compound & symmetry & system & theory & remark & result & measured \\
\hline
Sn$_{2}$GaInAg$_{8}$Sb$_{4}$ & Fmm2 & - & r2SCAN & doubtful: it includes the strain energy of another functional's geometry & ΔE$_{f}$ 0.2 eV per atom & - \\
Ge2Bi2Se5 & Cm & (010) surface, 11.5 Å film & optB86b-vdW & - & electron affinity 4.0 eV & - \\
B2 AlGd & - & - & rMS-RPBEl & - & magnetic moment per atom 3.6 μB/atom & - \\
Al$_{3}$Cu$_{2}$La$_{3}$ & P2$_{1}$/m & - & sX-LDA & - & density of states within about 0.4 eV of the Fermi energy 0.696 states/eV per atom & - \\
KAgC2 & P4/mmm & neutral Ag-on-K antisite, 32-atom cell & r2SCAN & - & average displacement of first-nearest-neighbor atoms away from the defect site -0.276 angstrom; largest displacement of a host atom 0.667 angstrom & - \\
Zr2V3Ir & P63/mmc & Hf substituting for Zr, 8.33% Hf & PBEsol & - & density of states within about 0.4 eV of the Fermi energy 1.042 states/eV per atom & - \\
Ga$_{6}$P$_{3}$As$_{2}$Sb & Cm & substitutional S on the As site (SAs) (site 2 of 2), 1-in-6 replacement & PET-MAD-S 1.6 (machine-learned potential) & - & substitution energy -0.2 eV & - \\
Au$_{2}$YSi$_{2}$ & I4/mmm & substitutional In on the Si site (InSi), 1-in-10 replacement & LDA & - & density of states within about 0.4 eV of the Fermi energy 0.266 states/eV per atom & - \\
ordered Zr$_{0.125}$Ti$_{0.875}$N & Cmmm & neutral vacant N site (VN) (site 2 of 3), cell size N$_{atoms}$ = 32 & PBEsol & - & density of states within about 0.4 eV of the Fermi energy 0.413 states/eV per atom & - \\
zinc aluminum selenide & I-42m & - & r2SCAN & - & lattice parameter along the a axis 5.449 angstrom; lattice parameter c 11.31 angstrom & - \\
Cd$_{6}$S$_{2}$Se$_{3}$Te(10-10) surface & P31m & slab thickness = 19.3 Å & HSE06 & - & calculated band gap E$_{g}$ 2.1 eV & - \\
AlFe$_{4}$W & F-43m & substitutional Zn on the Al site (ZnAl), 1-in-4 replacement & v2-sregTM & - & density of states within about 0.4 eV of the Fermi energy 0.774 states/eV per atom; spin polarization near the Fermi level -3.68 %; total magnetic moment per cell 26.55 μ_B; largest single-site spin moment (m$_{max}$) 1.853 μ_B & - \\
In$_{2}$Pt$_{5}$ & Cccm & - & r2SCAN & - & calculated band gap E$_{g}$ 0.0 eV & - \\
chalcopyrite copper gallium disulfide & - & substitutional Se on the S site (SeS), 1-in-16 replacement & HSE06 & - & calculated max. energy gap near E$_{F}$ 2.127 eV; calculated occupied-unoccupied gap 2.127 eV & undoped CuGaS2 (chalcopyrite, I-42d): band gap 2.43 eV (300 K) \\
double perovskite AuAgCs$_{2}$Cl$_{6}$(100) surface & I4/mmm & slab thickness = 7.2 Å & HSE06 & - & calculated direct band gap 2.638 eV & - \\
dinickel boride & Pnma & neutral vacant Ni site (VNi) (15-fold site), supercell of 24 atoms, under nickel-rich conditions & HSE06 & doubtful: it includes the strain energy of another functional's geometry & defect formation enthalpy ΔH$_{f}$ 1.6 eV & - \\
AlRh$_{2}$W & P4/mmm & - & PBEsol+DMFT & - & calculated band gap E$_{g}$ 0.0 eV & - \\
GaCoMn(110) surface & I4mm & slab thickness = 6.3 Å & PET-OMat-S (machine-learned potential) & - & surface formation energy 1.4 J/m² & - \\
ZrBaGeO$_{5}$ & C2/c & substitutional Al on the Ge site (AlGe), 1-in-4 replacement & HSE06 & - & lattice parameter along the a axis 7.129 angstrom; b 9.565 angstrom; lattice parameter c 7.742 angstrom; average of the 4 shortest interatomic distances from the doping site 1.786 angstrom; change in average atomic volume 0.747 % & - \\
AlCuSc$_{2}$ & P4/mmm & - & HSE12s & - & density of states within about 0.4 eV of the Fermi energy 0.498 states/eV per atom & - \\
InY$_{4}$Se$_{3}$(100) surface & I4/mmm & slab thickness = 11.6 Å & r2SCAN & - & surface formation energy 0.6 J/m² & - \\
Ag4Al3GaTe8 & P1 & - & r2SCAN & - & ΔE$_{f}$ -0.4 eV per atom & - \\
beta-MgMoO4 & C2/m & - & SCAN & - & strong-absorption edge at α = 10 × 10⁴ cm⁻¹ 4.334 eV; reflectance at 589 nm 12.66 %; n(589 nm) 2.105; optical constant k at λ = 589 nm 0.000; n(193 nm) 2.054; optical constant k at λ = 193 nm 0.710 & refractive index 1.83 (powder, at 589 nm, middle principal value, grain immersion in white light) \\
cubic Laves phase Co$_{2}$Ti & - & substitutional Hf on the Co site (HfCo), 1-in-16 replacement & r²SCAN+rVV10 & - & density of states within about 0.4 eV of the Fermi energy 1.308 states/eV per atom & - \\